Calculated properties

Q: What does HSE06 hybrid DFT give for orthorhombic ordered Ga0.5Al0.5N in Pmc21?
A: The calculated minimum direct band gap is 4.38 eV, the calculated band gap with SOC is 4.38 eV, the ρ is 4.76 g/cm³ and the energy above the lowest-energy combination of other phases is 3 meV/atom.

Q: What does HSE06 hybrid DFT give for trigonal SrMg2(PO4)2 in P-3?
A: The calculated minimum direct band gap is 6.68 eV, the calculated band gap with SOC is 6.67 eV, the ρ is 2.90 g/cm³ and the energy above the lowest-energy combination of other phases is 2 meV/atom.

Task: estimate the r²SCAN+rVV10 result for monoclinic Sr2YbNbO6 in P21/c.
Answer: calculated minimum direct band gap 1.00 eV

Task: estimate the HSE06 hybrid DFT result for Sr2CaWO6 in P21/c.
Answer: calculated minimum direct band gap 4.75 eV, calculated band gap with SOC 4.66 eV, ρ 5.94 g/cm³ and energy above the lowest-energy combination of other phases -36 meV/atom
Experimentally, Sr2CaWO6 (P21/c) has a band gap of 3.51 eV (double perovskite, powder, optical gap quoted from earlier work).